| Compound | Space group | System | Theory | Remark | Result | measured |
|---|---|---|---|---|---|---|
| AgCu₂HgLa₄Sb₈ | I4̄2m, No. 121 | - | PBEsol | - | alloy formation enthalpy from the P4̄m2 parent compounds La₂AgCuSb₄ and La₂HgCuSb₄ -12.22 meV/atom | - |
| BiSbSTe2 | R3m | sheet, 2 layers | HSE03 | doubtful | electron affinity χ 5.5 eV | - |
| SbSI | Pnma | Pb substituting for Sb, 1 in 8 | PBE+D3(BJ) | - | lattice parameter a 8.501 Å; cell length b 4.029 Å; length of lattice vector c 10.13 Å; mean dopant-site bond length (CN = 3) 2.895 Å; per-atom volume change ΔV/V_0 0.433 % | - |
| Cu₂InO₄Sc (112̄0) surface | P3̄m1, No. 164 | 8.1 Å film | LDA | - | calculated E_g^dir 0.675 eV | - |
| ordered MgS₀.₅Se₀.₂₅Te₀.₂₅ | Imma, No. 74 | P atom occupying a S lattice site (P(S)) (site 1 of 2), 1 in 8 | HSE06 | doubtful | cell spin magnetic moment 0.000 μ_B; maximum atom-resolved spin moment 0.000 μ_B | - |
| ordered Hf₀.₂₅Zr₀.₅Ti₀.₂₅N | R3m, No. 160 | neutral interstitial B atom (Bᵢ), 32-atom cell | PBEsol | - | density of electronic states g(E) within roughly 0.4 eV on either side of the Fermi level 0.335 states/eV per atom | - |
| Li₃Te₃Tl | Pm3̄m, No. 221 | - | WC | - | density of electronic states g(E) within roughly 0.4 eV on either side of the Fermi level 0.367 states/eV per atom | - |
| NaAlSi | P4/nmm | (100) surface, 8.1 Å film | AM05 | doubtful: the gap is so narrow that the bands may be crossed or inverted | calculated E_g^dir 0.101 eV | - |
| ordered Hf₃Sn₀.₅Si₀.₅O₈ | C2/m, No. 12 | - | PBE | - | effective mass of electrons 0.52 mₑ | - |
| HfN₃TiZr | P3m1, No. 156 | P atom occupying a N lattice site (P(N)) (next to 3 Hf and 3 Zr), 16.7% P | r²SCAN | - | lattice parameter a 3.224 Å; length of lattice vector c 8.014 Å; mean dopant-site bond length (CN = 6) 2.601 Å; per-atom volume change ΔV/V_0 8.576 % | - |
| β-Sn-type indium(III) antimonide (100) surface | - | 5.8 Å film | LDA | doubtful: it includes the strain energy of another functional's geometry | E_surf 0.4 J m-2 | - |
| As₂Br₂ScV | Pm, No. 6 | 2D form, 1 layer | rev-vdW-DF2 | doubtful | electron affinity χ 5.0 eV | - |
| HfTi3O8 | Cmmm | neutral O vacancy (site 1 of 3), 24-atom cell, from the pure elements | SevenNet-0 (machine-learned potential) | - | defect formation enthalpy ΔH_f 4.6 eV | - |
| LiNbS₃ (112̄0) surface | R3c, No. 161 | 9.5 Å film | PBE | - | ionization potential 6.4 eV | - |
| Al2PAs | R3m | Se substituting for P, 1 in 7 | LDA | - | calculated max. energy gap near E_F 1.281 eV; calculated HOMO-LUMO gap 0.000 eV | - |
| ordered W₀.₅Mo₀.₅S₁.₂₅Se₀.₇₅ | P3m1, No. 156 | Sb atom occupying a S lattice site (Sb(S)) (site 4 of 5), 1 in 15 | r2SCAN+rVV10 | doubtful: it includes the strain energy of another functional's geometry | ΔE_sub 2.9 eV | - |
| bismuth oxyselenide (Bi₂O₂Se) | I4/mmm, No. 139 | (101) slab, 11.0 Å film | LDA | - | electron affinity χ 3.5 eV | - |
| As₂CaNi₂ (100) surface | I4/mmm, No. 139 | 6.2 Å film | PW91 | doubtful: it includes the strain energy of another functional's geometry | E_surf 1.0 J m-2 | - |
| stishovite (silicon dioxide) | - | (001) slab, 16.2 Å film | non-SCC DFTB (tight binding) | - | E_surf 2.3 J m-2 | SiO2 (phase not stated): mean surface energy = 0.287 J/m² (surface free energy in vacuo) |
| Sc2TaNbO8 | Immm | (001) surface, 10.3 Å film | PBEsol | - | E_surf 0.6 J m-2 | - |
| ordered Ga₀.₅Al₀.₅P₀.₇₅As₀.₂₅ | R3m, No. 160 | neutral Al monovacancy (V(Al)) (next to 3 As and 1 P), 32-atom cell | PBEsol | - | mean outward relaxation of the nearest neighbours around the defect -0.218 Å; maximum displacement of a host atom from its unrelaxed position 0.253 Å | - |
| orthorhombic InS | Pnnm | - | PBEsol+D3 | - | average volume per atom 22 Å3/atom | volume = 23.29 Å³/atom (diffraction) |
| BiSbSnTe₄ | C2/m, No. 12 | - | LDA | doubtful: the gap is so narrow that the bands may be crossed or inverted | calculated electronic band gap 0.1 eV | - |
| Ti2Se3S | - | sheet | HSE06 | - | ionization potential 6.7 eV | - |